Calculations on AlInGa2P3As (space group Cm) with MACE-MPA-0 (machine-learned potential) yield a volume of 23 Å³/atom.
Calculations on NbPd2 (space group Immm) (6 GPa) with TM yield a volume of 15 Å³/atom.
With PBEsol, we obtain for Cu2Zn4AlSi (space group P-6m2) a volume of 14 Å³/atom.
As measured, LaAlGe (I41md) has a volume of 23.23 Å³/atom (diffraction). Calculations on LaAlGe (lanthanum aluminum germanide) (space group I41md) with r2SCAN yield a volume of 24 Å³/atom.
Experimentally, MgO (Fm-3m) has a volume of 9.28 Å³/atom (77 K, diffraction). With r²SCAN+D3(BJ)-ATM, we obtain for MgO (magnesium monoxide) (space group P42/mnm) a volume of 12 Å³/atom.
With SevenNet-l3i5+D3(BJ) (machine-learned potential), we obtain for Na2SrOsO6 (space group Fm-3m) a volume of 16 Å³/atom.
With PBEsol, we obtain for CaTiTeO6 (space group P312) a volume of 13 Å³/atom.
As measured, NO2 (P21/c) has a volume of 13.54 Å³/atom (228 K, diffraction). Calculations on NO2 (space group P-1) with rVV10 (remark: doubtful: two programs disagree under rVV10) yield a volume of 13 Å³/atom.
Calculations on HgZn5S3Se3 (space group P3m1) with PET-OMat-S+D3(BJ) (machine-learned potential) yield a volume of 22 Å³/atom.
With r2SCAN, we obtain for Hg5Se4Te (space group R3m) a volume of 31 Å³/atom.
Calculations on BaCd5 (space group P6/mmm) with r²SCAN+SOC yield a volume of 26 Å³/atom.
With PET-MAD-S 1.6 (machine-learned potential), we obtain for SrCaPtCu (space group F-43m) a volume of 23 Å³/atom.
As measured, NiSi (Pnma) has a volume of 12.09 Å³/atom (diffraction). With HSE06, we obtain for NiSi (space group Pmmn) a volume of 11 Å³/atom.
Calculations on Ir2RhAl3 (space group Cmmm) (-2% biaxial strain in the (001) plane) with PBEsol yield a volume of 13 Å³/atom.
In the lab, Nb (Im-3m) shows a volume of 17.98 Å³/atom (diffraction). Calculations on Nb (space group Im-3m) with BLYP yield a volume of 19 Å³/atom.
When HfO2 (P21/c) is measured, the volume is 11.53 Å³/atom (diffraction). Calculations on anatase hafnium(IV) oxide (space group I41/amd) with PBEsol yield a volume of 14 Å³/atom.
Calculations on TiMo (space group Amm2) with PBEsol yield a volume of 16 Å³/atom.
With HISS, we obtain for MgLa2Al (space group P4/mmm) a volume of 30 Å³/atom.
With MACE-MPA-0 (machine-learned potential), we obtain for ZrNiSi (space group P-62m) a volume of 15 Å³/atom.
Calculations on NbTaMo4 (space group P3m1) with PET-MAD-S 1.6 (machine-learned potential) yield a volume of 16 Å³/atom.
With PBEsol, we obtain for YAu4In (space group Cmmm) a volume of 19 Å³/atom.
In the lab, WSCl4 (P-1) shows a volume of 26.27 Å³/atom (diffraction). Calculations on WSCl4 (space group P-1) with rev-vdW-DF2 yield a volume of 26 Å³/atom.
Calculations on Rh5Ni (space group P4/mmm) (-1% axial strain in the [001] direction) with r2SCAN yield a volume of 13 Å³/atom.
Calculations on BiInSb2Te6 (space group Imm2) with SG4 yield a volume of 31 Å³/atom.
Experiment gives Sr2FeTaO6 (P21/c) a volume of 12.57 Å³/atom (diffraction). With PBEsol, we obtain for Sr2FeTaO6 (space group Fm-3m) (remark: not the ground state) a volume of 12 Å³/atom.
Calculations on NaAgHgGeSSe3 (space group P1) (under biaxial strain of +2% in the (010) plane) with r2SCAN yield a volume of 27 Å³/atom.
Experiment gives Sr2In2O5 (Ima2) a volume of 15.46 Å³/atom (diffraction). With r²SCAN+D3(BJ)+SOC, we obtain for brownmillerite Sr2In2O5 (space group Ima2) a volume of 15 Å³/atom.
With PBEsol, we obtain for MgLi5 (space group P-62m) a volume of 20 Å³/atom.
With r2SCAN, we obtain for HfGe3O8 (space group P2/m) a volume of 10 Å³/atom.
Calculations on La2SeSF2 (space group Imm2) with r2SCAN yield a volume of 21 Å³/atom.
Calculations on Pb2SrS3 (space group Immm) with HSE06 yield a volume of 27 Å³/atom.
With PBEsol, we obtain for BeZnSn2As4 (space group I-42m) a volume of 23 Å³/atom.